DFT results

crystal; symmetry; system; method; remark; result; experiment
PdS2Cl6; P-1; at 4 GPa; HSE06+D3; -; atomic volume 21.7 A^3/atom; -
Rb2CaThO4; P2/m; -; HSE; -; calculated E_gap 4.62 eV; -
In2MgSr3; No. 123; -; GGA-PBEsol; -; atomic volume 33.1 A^3/atom; -
HfNa2SO6; No. 148; -; GGA-PBEsol; -; electron band mass 0.54 m₀; -
Al2ZnLaSi; No. 42; -; PET-OMAD-S (machine-learned potential); -; atomic volume 18.7 A^3/atom; -
ordered ScMoSn0.75Ge0.25; No. 107; -; PBEsol+DMFT; -; "maximum dynamically screened moment of a d shell in the paramagnetic state 0.100 μ_B; maximum short-time (τ = 0) d-shell moment 1.760 μ_B; mass enhancement factor 1.055"; -
ordered Sn0.25Si0.75; No. 115; -; HISS; -; calculated E_g^dir 1.248 eV; -
ScYTe; No. 129; -; r²SCAN; -; "ab-plane electron-phonon resistivity at 300 K 36.78 μΩ-cm; ρ_ph(300 K) along c 58.87 μΩ-cm; electron-phonon coupling constant λ 0.345; electron mean free path at 300 K 4.380 nm"; -
Zn3La2Sc; No. 123; -; N12; -; enthalpy of formation -0.27 eV atom⁻¹; -
ThAgLiRb2O4; No. 8; -; HSE12; -; calculated E_gap 4.06 eV; -
ordered CaAs0.5P3.5; No. 1; -; evGW0@r²SCAN; -; calculated E_gap 1.25 eV; -
Lu2OSeF2; No. 166; ε_biax = +1% in the (11-20) plane; SevenNet-l3i5 (machine-learned potential); -; "energy difference ΔE with respect to the unstrained lattice 1.419 meV per atom; mean in-plane stress (negative in compression) 1.500 GPa"; -
ringwoodite (dimagnesium silicate); -; ε_biax = -3.6% in the (001) plane; DFT-LDA; -; calculated E_gap 5.40 eV; unstrained Mg2SiO4 (forsterite, Pnma): band gap 7.8 eV
VMoSe4; No. 187; -; HSE; -; net magnetization 0.17 μB/atom; -
ZrCa6S8; No. 225; -; HSE; without LO-TO splitting; maximum zone-center phonon frequency (no LO-TO splitting) 308 cm-1; -
wurtzite boron monophosphide; No. 186; -; DFT-LDA; -; calculated E_g^dir 2.724 eV; BP (F-43m): smallest direct gap 4.25 eV (film, photo- and electroreflectance)
Mo5V2Ta; No. 139; -; DFT-LDA; -; mean density of states in a window of roughly ±0.2 eV centred on E_F 0.542 states/eV per atom; -
cubic trisodium antimonide; -; -; GGA-PBEsol; -; softest optical mode frequency at q = 0 (negative if unstable) 87.21 cm-1; -
CdZn3S4; Amm2; +0.8% biaxial strain in the (001) plane; GGA-PBEsol; -; "softest optical mode frequency at q = 0 (negative if unstable) 51.06 cm-1; mean clamped-ion dielectric constant 6.205; zero-frequency electronic refractive index (directional average) 2.491"; -
SnBaK2I6; No. 146; -; mTASK; -; electron band mass 1.01 m₀; -
ScMg3; P63/mmc; -; r²SCAN+rVV10; -; calculated E_gap 0.00 eV; -
W3Si4; No. 139; under +1.12% shear between [110] and [001]; r²SCAN; -; softest optical mode frequency at q = 0 (negative if unstable) 130.8 cm-1; -
Al4AgMg; No. 12; -; mBEEF; -; calculated E_gap 0.00 eV; -
ordered YSc0.5In0.5N2; No. 47; pressure: 10 GPa; PBEsol on HSE06 bands+SOC; -; direction-averaged μ_e at 300 K 383.9 cm² V⁻¹ s⁻¹; -
Pd4Te; No. 114; -; PET-MAD-S 1.6 (machine-learned potential); -; atomic volume 17.1 A^3/atom; -
SrCaMgAsSb; Cmc21; -; GGA-PBEsol; -; elastic-constant Debye temperature T_D 266.7 K; -
Ba2YK5S6; C2/m; -; WC; -; calculated E_g^dir 1.408 eV; -
RhAg2KF6; No. 148; -; HSE; -; calculated E_gap 3.79 eV; -
AgLi2Y3; No. 123; -; r²SCAN+D3(BJ)+SOC; -; atomic volume 24.6 A^3/atom; -
Zr3B4; Immm; -; r²SCAN; without LO-TO splitting; maximum zone-center phonon frequency (no LO-TO splitting) 689 cm-1; -
Mg2ScCu; F-43m; -; GGA-PBEsol; -; resistivity ρ at 300 K 22.1 μΩ-cm; -
Al4CuMo; No. 139; -; GGA-PBEsol; -; bulk modulus K 111 GPa; -